With MACE-MPA-0 (machine-learned potential), we obtain for a (11-20)-oriented surface of delta-tungsten mononitride (P-6m2, hexagonal) (10.0 Å film) a surface energy of 2.3 J/m2.
With DFT-PBEsol, we obtain for a Ge atom occupying a P lattice site (site 1 of 6) in TaNbP2 (Cm, monoclinic) (16.7% Ge) a lattice constant a of 15.18 Å, a lattice constant b of 3.305 Å, a lattice constant c of 10.15 Å, a mean distance from the doped site to its 6 nearest neighbours of 2.605 Å and a change in volume per atom of 1.853 %.
With DFT-PBEsol, we obtain for a (11-20)-oriented surface of Mg2SSe (R-3m, rhombohedral) (7.5 Å film) a surface energy of 0.8 J/m2.
With DFT-r2SCAN, we obtain for a (11-20)-oriented surface of W2Ag (P-3m1, trigonal) (11.6 Å film) a density of states within about 0.2 eV of the Fermi level of 0.804 states/eV per atom.
Calculations on a (110)-oriented surface of tantalum(V) oxide (Ta2O5) (Cmmm, orthorhombic) (11.1 Å film) with optB88-vdW yield an electron affinity of 4.3 eV. Experimentally, Ta2O5 (phase not stated) has an electron affinity of 3.3 eV.
Calculations on a neutral S vacancy (next to 4 Cd) in Cd2HgS3 (P3m1, trigonal) (under -1% of biaxial strain in the (0001) plane ({111} on the underlying cubic axes), 24-atom cell, from the pure elements) with PBEsol+D3 (remark: doubtful: it includes the strain energy of another functional's geometry) yield a formation energy of 3.6 eV.
With DFT-PBEsol, we obtain for LiCa3MgB3N6 (R-3m, rhombohedral) a mean electronic relative permittivity of 4.609, a long-wavelength refractive index (mean over directions) of 2.147 and a birefringence (extraordinary less ordinary index) of -0.037.
With DFT-PBE, we obtain for the (11-20) surface of In2GaAlP4 (P3m1) (4.0 Å film) an ionization potential of 5.7 eV.
With HSEsol, we obtain for the (11-20) surface of BiSb (R3m) (11.1 Å film) (remark: doubtful: the step to a band edge, which was taken from another method's bands, may not hold here) a computed band gap of 0.2 eV.
With DFT-PBEsol, we obtain for the (010) surface of HfZrS4 (P21/c) (6.3 Å film) an ionization potential of 6.8 eV.
Calculations on a (0001)-oriented surface of stannic oxide (SnO2) (P3_221, trigonal) (6.3 Å film) with SCAN yield an ionization potential of 8.2 eV. When SnO2 (rutile, P42/mnm) is measured, the ionisation energy is 8.5 eV.
With DFT-r2SCAN, we obtain for a (100)-cut slab of nickel germanide (NiGe) (about 8 Å thick) a work function of 4.8 eV.
With DFT-PBE, we obtain for a (0001)-oriented surface of NbW4 (R-3m, rhombohedral) (9.3 Å film) a density of states within about 0.2 eV of the Fermi level of 0.794 states/eV per atom.
With WC+SOC, we obtain for a (001)-oriented surface of fcc lanthanum (Fm-3m, cubic) (7.7 Å film) a density of states within about 0.2 eV of the Fermi level of 1.453 states/eV per atom.
With DFT-r2SCAN, we obtain for KMgSb (P6_3mc, hexagonal) (remark: doubtful: it includes the strain energy of another functional's geometry) a formation energy of -0.5 eV/atom.
Calculations on a substitutional Ag impurity in ferrite (iron) (1 in 32) with DFT-PBE (remark: doubtful) yield a net spin moment of the cell of 71.07 μB.
Calculations on WCrGe2Si2 (Amm2, orthorhombic) with DFT-PBE yield a lattice constant a of 4.569 Å, a lattice constant b of 4.573 Å and a lattice constant c of 7.959 Å.
With r²SCAN+rVV10, we obtain for a two-dimensional crystal of lead monoxide (PbO) (Pmn2_1, orthorhombic) (1 layer) an electron affinity of 2.2 eV.
With DFT-PBEsol, we obtain for Nb4AsP3 (Cm, monoclinic) a density of states within about 0.4 eV of the Fermi level of 0.285 states/eV per atom.
Calculations on a sheet of alpha-Hg2MoO4 (C2/c) (2 layers) with HSE06@PBE yield a computed smallest direct gap of 3.222 eV.
With AM05, we obtain for lithium nitrate (LiNO3) (R-3c, rhombohedral) (remark: doubtful: it includes the strain energy of another functional's geometry) a formation energy of -1.0 eV/atom. Experimentally, it has a formation enthalpy of -112 kcal/mol, or -0.971 eV/atom (298 K).
Calculations on the (10-10) surface of AuZn (P63/mmc) (3.4 Å film) with DFT-PBEsol yield a mean distance to the nearest neighbour of 2.486 Å, a distance between the film's outermost nuclei of 1.429 Å and a shortest distance between two atoms of 2.486 Å.
With PBE+D3(BJ), we obtain for a two-dimensional crystal of ZrTiS2Se2 (Pm, monoclinic) (1 layer) a mean distance to the nearest neighbour of 2.499 Å, a height between the outermost atoms of 3.068 Å, a lattice constant a of 3.569 Å and a lattice constant b of 6.174 Å.
With DFT-PBE, we obtain for a neutral N vacancy (site 2 of 2) in beta-Si3N4 (P63/m) (28-atom cell) (remark: doubtful) a net spin moment of the cell of 0.439 μB and a largest spin moment on one atom of 0.062 μB.
With optB88-vdW, we obtain for a (110)-oriented surface of CsCl-type PdAl (8.6 Å film) a work function of 4.7 eV.
With PET-MAD-S 1.6 (machine-learned potential), we obtain for a (10-10)-oriented surface of PbSnS2 (R-3m, rhombohedral) (5.9 Å film) a surface energy of 0.3 J/m2.
With r²SCAN+D3(BJ)-ATM, we obtain for the (10-10) surface of Cu2InAlO4 (P-3m1) (13.3 Å film) (remark: doubtful: it includes the strain energy of another functional's geometry) a surface energy of 0.7 J/m2.
With DFT (LDA), we obtain for the (100) surface of NiZnAl4 (I422) (9.1 Å film) a density of states within about 0.2 eV of the Fermi level of 0.417 states/eV per atom.
Calculations on Na2ZnHgH6 (Fm-3m, cubic) with DFT-PBEsol yield a formation energy of 0.0 eV/atom.
Calculations on Mg4SnSi3N8 (P3m1, trigonal) with DFT-PBEsol yield a shear modulus (Hill average) of 72.94 GPa, a Young's modulus (Hill average) of 187.6 GPa, an elastic constant C11 of 261.8 GPa, an elastic constant C12 of 106.3 GPa, an elastic constant C13 of 75.85 GPa and an elastic constant C33 of 274.2 GPa.
With DFT-r2SCAN, we obtain for a neutral Ta-on-Hf antisite in HfTaNbC3 (I4mm) (30-atom cell, from the pure elements) a formation energy of 0.7 eV.
With DFT (LDA), we obtain for a two-dimensional crystal of lithium hydroxide (LiOH) an ionization potential of 5.4 eV.